First-principles data

Calculations on BiAs7S12 [Pm] (lattice fixed to that of BiAs7Se12) with rVV10 yield a calculated Eg of 0.64 eV. With HSE06+D3, we obtain for lutetium sesquisulfide [R-3m] a calculated Eg of 3.12 eV. As measured, Lu2S3 (R-3c) has a band gap of 3.44 eV (295 K, optical absorption edge). With TPSS, we obtain for Pd4CuAgSn2 [P4/nmm] a calculated Eg of 0.00 eV. Calculations on L12 FePd3 (under 7.5 GPa) with DFT-PBEsol yield a calculated Eg of 0.00 eV. Experiment gives FePd3 (Pm-3m) at ambient pressure a band gap of 0 eV (a metal, no gap). With DFT-HSE06, we obtain for TiMo2TaS8 [P-6m2] a calculated Eg of 0.00 eV. With DD-RSH-CAM, we obtain for C4H8N2O4 [C2/m] (strained +1.2% in shear between [100] and [010]) a calculated Eg of 7.12 eV. With DFT-HSE06, we obtain for Mg4CuSe5 [Immm] a calculated Eg of 0.00 eV. Calculations on Ba2PbWO6 [C2/m] with WC yield a calculated Eg of 1.78 eV. With DFT-HSE06, we obtain for Ag4SnBi [F-43m] a calculated Eg of 0.00 eV. With optB88-vdW, we obtain for scandium sesquiselenide [Fddd] ((001) biaxial strain, ε∥ = +2%, ε⊥ = 0) a calculated Eg of 0.69 eV. In experiments on unstrained Sc2Se3 (Fddd), the band gap is 2.13 eV. With WC, we obtain for AlAsO4 [P1] a calculated Eg of 1.74 eV. Calculations on SnSi3O8 [C2] with DFT-r2SCAN yield a calculated Eg of 4.25 eV.